Q: What does PET-OMat-S (machine-learned potential) give for TaNbC2 in P4/mmm?
A: The lowest optical phonon frequency at Γ (imaginary shown as negative) is 165.9 1/cm.

Task: estimate the PET-OMat-S (machine-learned potential) result for SiO₂ in Ima2, no. 46 (biaxial ε∥ = +1%, (001) plane).
Answer: energy relative to the unstrained structure 1.419 meV/atom and average in-plane stress (tensile positive) 1.235 GPa

Task: estimate the PBE result for YGaAs₂ in P3m1, no. 156.
Answer: mean atomic volume 29.1 Å³/atom

Task: estimate the PBEsol result for CoRu₅ in P6̄m2, no. 187.
Answer: mean atomic volume 12.9 Å³/atom

Task: estimate the GFN1-xTB (tight binding) result for SnSi7 in R3m (+1% biaxial strain in the (0001) plane).
Answer: mean atomic volume 23.4 Å³/atom

Task: estimate the PBEsol result for Ga3P2Sb in P3m1 (-3% biaxial strain in the (0001) plane).
Answer: electronic density of states near the Fermi level (within about 0.2 eV) 0.120 states/eV per atom, energy relative to the unstrained structure 21.34 meV/atom and average in-plane stress (tensile positive) -4.856 GPa

Q: What does rSCAN give for Ti₃Nb₂N₅ in I4/mmm, no. 139 (uniaxial strain ε = +1% along [100])?
A: The electronic density of states near the Fermi level (within about 0.2 eV) is 0.444 states/eV per atom.

Q: What does PBE give for Zn4Sn2SiGeO12 in R3 (at 2.5 GPa)?
A: The mean atomic volume is 10.4 Å³/atom.

Task: estimate the rev-vdW-DF2 result for SnSeTe in P-6m2.
Answer: electronic density of states near the Fermi level (within about 0.2 eV) 0.603 states/eV per atom

Task: estimate the PBE+D3 result for tetragonal AgI in P4/nmm, no. 129 (+3% equibiaxial strain in (001), other strain components zero).
Answer: lowest optical phonon frequency at Γ (imaginary shown as negative) -32.57 1/cm

Q: What does r2SCAN give for Sc5Al2N7 in C2/m?
A: The ΔEf is -1.90 eV/atom.

Task: estimate the PBEsol result for HgIn in R-3m (on the lattice of TlIn).
Answer: electronic density of states near the Fermi level (within about 0.2 eV) 0.471 states/eV per atom and mean magnitude of the group velocity on the Fermi surface 11.47 10⁵ m/s

Task: estimate the PBE result for MnFeTe2 in P-3m1 (+1% biaxial strain in the (0001) plane).
Answer: magnetic moment 1.19 μB per atom

Q: What does PBEsol give for VZr₂N₃ in Immm, no. 71?
A: The magnetic moment is 0.20 μB per atom.

Q: What does r2SCAN give for Zr₂SnCGe₂ in I4̄m2, no. 119 (biaxial ε∥ = -1.5%, (001) plane) (remark: doubtful)?
A: The energy relative to the unstrained structure is 2.171 meV/atom.

Task: estimate the PBEsol result for a 2D sheet of InS (isotropic in-plane strain of +1.6%).
Answer: valence band maximum below the vacuum level 6.31 eV

Q: What does PET-OMAD-S (machine-learned potential) give for ordered Hf₀.₅Ti₀.₅C in R3̄m, no. 166?
A: The ΔEf is -0.93 eV/atom.

Task: estimate the LDA result for Mg₃P₂ in Pn3̄m, no. 224.
Answer: ΔEf -0.35 eV/atom
In experiments on Mg3P2 (Ia-3), the formation enthalpy is -464 kJ/mol (298 K).

Q: What does revTPSS give for BiLiSe₃ in R3̄c, no. 167 (at the lattice parameters of LiNbSe₃)?
A: The electronic density of states near the Fermi level (within about 0.2 eV) is 0.789 states/eV per atom.

Task: estimate the PBE result for Mn₂CsP₂ in I4/mmm, no. 139.
Answer: mean atomic volume 21.5 Å³/atom
Measurements on it find a volume of 23.87 Å³/atom (diffraction).

Q: What does HSE06@PBE give for a 2D sheet of ordered GeSe₀.₅Te₀.₅ (isotropic in-plane strain of +2%)?
A: The calculated bandgap energy is 1.11 eV.

Q: What does HSE06 give for MnCd₂SeTe₂ in Imm2, no. 44 (biaxial ε∥ = -3%, (001) plane)?
A: The maximum spin magnetic moment on a single atom is 4.461 μB.

Q: What does PBEsol give for WTiCrN₃ in P3̄m1, no. 164?
A: The electronic density of states near the Fermi level (within about 0.4 eV) is 0.535 states/eV per atom, the spin polarisation in the vicinity of the Fermi level is 14.44 % and the maximum spin magnetic moment on a single atom is 1.981 μB.

Task: estimate the LDA result for AlFeO₃ in R3̄, no. 148.
Answer: maximum spin magnetic moment on a single atom 4.063 μB